Computed values

Task: estimate the DFT-r2SCAN result for monoclinic Rb$_2$PtTeO$_5$ (P2$_1$/m).
Answer: enthalpy of formation -1.24 eV/atom

Q: What does r²SCAN+rVV10 give for tetragonal NbMnFe$_2$Sn$_8$ (P422)?
A: The enthalpy of formation is 0.02 eV/atom.

Q: What does DFT-r2SCAN give for TaPd7Al12 (P3m1) (no spin)?
A: The enthalpy of formation is -0.61 eV/atom.

Q: What does DFT-HSE06 give for monoclinic LiCa$_7$Cu$_8$O$_{16}$ (Cm)?
A: The enthalpy of formation is -1.70 eV/atom.

Q: What does DFT-PBEsol give for rhombohedral zinc monouranate (R$\bar{3}$m)?
A: The enthalpy of formation is -2.42 eV/atom.

Q: What does r²SCAN+rVV10 give for orthorhombic PdSnIrSbS$_2$ (Pca2$_1$)?
A: The enthalpy of formation is -0.56 eV/atom.

Q: What does r²SCAN+rVV10 give for monoclinic silicon monoselenide (P2$_1$/c)?
A: The enthalpy of formation is -0.33 eV/atom.

Task: estimate the DFT-r2SCAN result for tetragonal Ba$_8$O(O$_2$)$_7$ (I4mm).
Answer: enthalpy of formation -2.14 eV/atom

Q: What does DFT-r2SCAN give for NaCu2O4 (P2/c)?
A: The enthalpy of formation is -0.75 eV/atom.

Task: estimate the DFT-HSE06 result for orthorhombic Ga$_5$Al$_4$SbAs$_6$P$_2$ (Imm2).
Answer: enthalpy of formation -0.51 eV/atom

Q: What does r²SCAN+rVV10 give for ReMo4TaS12 (No. 174)?
A: The enthalpy of formation is -1.01 eV/atom.

Task: estimate the r²SCANh result for Sr24W8PN31 (Cm).
Answer: enthalpy of formation -1.10 eV/atom

Task: estimate the r²SCAN+rVV10 result for chalcopyrite BeGeAs$_2$.
Answer: enthalpy of formation -0.24 eV/atom

Q: What does DFT-HSE06 give for tetragonal Ba$_3$Sc$_2$O$_5$Cl$_2$ (I4/mmm)?
A: The enthalpy of formation is -3.20 eV/atom.

Q: What does r²SCAN+rVV10 give for VBO4 (Pnma)?
A: The enthalpy of formation is -2.49 eV/atom.

Q: What does HSE06+D3 give for Sr4Bi2S7 (R-3m)?
A: The enthalpy of formation is -1.66 eV/atom.

Q: What does DFT-r2SCAN give for monoclinic Hf$_8$Pt$_8$In$_4$Sb$_4$H (P2) (no spin)?
A: The enthalpy of formation is -0.95 eV/atom.

Task: estimate the DFT-r2SCAN result for orthorhombic W$_3$NiB$_3$ (Cmcm).
Answer: enthalpy of formation -0.44 eV/atom

Q: What does DFT-r2SCAN give for Ta11Ru6Hg2 (Cmmm)?
A: The enthalpy of formation is -0.28 eV/atom.

Task: estimate the r²SCANh result for tetragonal PaNb$_7$B$_8$O$_{32}$ (I$\bar{4}$2m).
Answer: enthalpy of formation -2.86 eV/atom

Q: What does DFT-r2SCAN give for orthorhombic magnesium scandium selenide (Pmma)?
A: The enthalpy of formation is -1.73 eV/atom.

Task: estimate the r²SCAN+rVV10 result for monoclinic RbSb (P2$_1$/c).
Answer: enthalpy of formation -0.57 eV/atom
Experimentally, RbSb (P212121) has a formation enthalpy of -100 kJ/mol (298.15 K, National Bureau of Standards selected value).

Task: estimate the r²SCAN+U result for monoclinic HfVO$_5$ (P2/c).
Answer: enthalpy of formation -2.63 eV/atom

Q: What does r²SCANh give for FrRb11(OCN)11(SCN) (P1)?
A: The enthalpy of formation is -1.02 eV/atom.